First-principles data

| crystal | space group | case | theory | remark | result | experiment |
|---|---|---|---|---|---|---|
| W2S3Se | P3m1 | substitutional Te impurity at the S site (TeS) (site 3 of 3), 1/12 substitution | PBE0@PBE | - | calculated widest gap near the Fermi level 1.853 eV; calculated gap between filled and empty levels 1.853 eV | - |
| arsenopyrite (FeAsS) | - | - | PBE | doubtful | shortest distance between two atoms 2.197 Å | - |
| Na2TeO3 | P-3 | - | r2SCAN | - | hole mass (harmonic mean over directions) 2.892 m_e | - |
| Sn4Te3S | Pm-3m | - | r2SCAN | - | density 6.048 g/cm³; mean distance to the nearest neighbour 3.126 Å; lattice constant a 6.251 Å; mean distance from Te to its 6 nearest neighbours 3.126 Å; mean distance from S to its 6 nearest neighbours 3.126 Å | - |
| KNa2TaNb2O9 | Pm | - | MACE-MPA-0+D3(BJ) (machine-learned potential) | - | highest zone-centre vibration of the computed cell 907.0 cm⁻¹; energy of mixing from K3TaNb2O9 and Na3TaNb2O9 in the Amm2 structure -0.692 meV/atom | - |
| InGaTe2 | R-3m | - | PBEsol | - | density of states within about 0.2 eV of the Fermi level 0.424 states/eV per atom; mean Fermi velocity 9.277 10⁵ m/s | - |
| Ni3Fe | I4/mmm | (100) surface, 7.1 Å film | PBE | - | net magnetic moment 1.21 μB per atom | - |
| SnSi2Ge3 | P1 | - | GFN1-xTB (tight binding) | - | volume 24.5 Å³ per atom | - |
| WCo | P-6m2 | (11-20) face, 8.1 Å thick film | PBEsol | - | density of states within about 0.2 eV of the Fermi level 1.173 states/eV per atom; spin polarisation near the Fermi level -16.82 %; largest spin moment on one atom 0.761 μB | - |
| AuCu2Al | Pmmm | - | MACE-MPA-0 (machine-learned potential) | without LO-TO splitting | highest zone-center phonon frequency 253 cm⁻¹ | - |
| trigonal Se | P3221 | neutral lattice vacancy (VSe), 27-site supercell, all Δμ = 0 relative to the elemental phases | PBE+D3(BJ) | doubtful | formation energy 1.41 eV | - |
| WSSe | R3m | isolated sheet, 4 ML | PBE+D3(BJ) | doubtful | work function 5.61 eV | - |
| ScAg2 | - | (001) surface slab, thickness ≈ 14 Å | PBE | - | calculated band gap 0.00 eV | - |
| WMoO6 | P4mm | neutral Mo antisite on the W site (MoW), 32-site supercell, all Δμ = 0 relative to the elemental phases | PBE | doubtful: it includes the strain energy of another functional's geometry | formation energy 0.83 eV | - |
| TaNbN | P3m1 | (11-20) face, 7.7 Å thick film | rev-vdW-DF2 | - | density of states within about 0.2 eV of the Fermi level 0.617 states/eV per atom | - |
| TiCo3 | - | (111) surface slab, thickness ≈ 8 Å | PBEsol | - | density of states within about 0.2 eV of the Fermi level 1.064 states/eV per atom; largest spin moment on one atom 1.296 μB | - |
| Sc3InN4 | Cmmm | - | LDA | - | lattice constant a 6.289 Å; lattice constant b 8.989 Å; lattice constant c 3.172 Å; density 5.662 g/cm³; mean distance to the nearest neighbour 2.210 Å; mean distance from In to its 6 nearest neighbours 2.285 Å | - |
| PtGe2 | Pnnm | (010) face, 6.2 Å thick film | optB86b-vdW | - | work function 4.77 eV | - |
| PdAuSn8 | C222 | - | PET-MAD-S 1.6 (machine-learned potential) | - | formation energy -0.06 eV per atom | - |
| Zn2SSe | P63mc | (10-10) face, 10.3 Å thick film | PBE | - | surface energy 0.40 J/m² | - |
| Pd2GeSi | Pmn21 | (100) face, 5.2 Å thick film | PBE | - | mean distance to the nearest neighbour 2.438 Å; distance between the film's outermost nuclei 3.363 Å; shortest distance between two atoms 2.390 Å | - |
| I-Cu2WS4 | I-42m | sheet, 2 layers | PBE+D3(BJ) | - | calculated band gap 1.53 eV | Cu2WS4 (I-42m): optical gap = 2.1 eV (roughly, at an unstated temperature, by diffuse reflectance, on a powder) |
| GeSi2C2Sn | P3m1 | neutral H interstitial defect (H_i), 24-site supercell, all Δμ = 0 relative to the elemental phases | MACE-MPA-0 (machine-learned potential) | - | formation energy 0.90 eV | - |
| LaRu2Si2 | I4/mmm | - | rev-vdW-DF2 | - | density of states within about 0.4 eV of the Fermi level 0.469 states/eV per atom | - |
| CsInO2 | P63/mmc | (11-20) surface, 8.5 Å film | PBEsol | - | ionization potential 3.46 eV | - |
| SrPb3 | Pm-3m | - | PBE | doubtful | density of states within about 0.4 eV of the Fermi level 0.503 states/eV per atom | - |
| Li2LuIn | Fm-3m | neutral In antisite on the Li site (InLi), 32-site supercell, all Δμ = 0 relative to the elemental phases | PBE | - | formation energy 0.20 eV | - |
| In2AlP3 | Cc | (010) face, 10.5 Å thick film | LDA | - | electron affinity 4.04 eV | - |
| PdNiSi | P-62m | substitutional Pt impurity at the Pd site (PtPd), with 16.7% platinum | LDA | - | density of states within about 0.4 eV of the Fermi level 0.231 states/eV per atom | - |
| InGaAlAs3 | Imm2 | (100) face, 6.2 Å thick film | HSE06@PBE | - | calculated smallest direct gap 1.341 eV | - |
| PtCu | P-6m2 | (11-20) face, 4.1 Å thick film | PW91 | doubtful: it includes the strain energy of another functional's geometry | surface energy 2.12 J/m² | - |
| GaSc2AlO6 | R3 | - | SevenNet-l3i5 (machine-learned potential) | - | bulk modulus 176 GPa | - |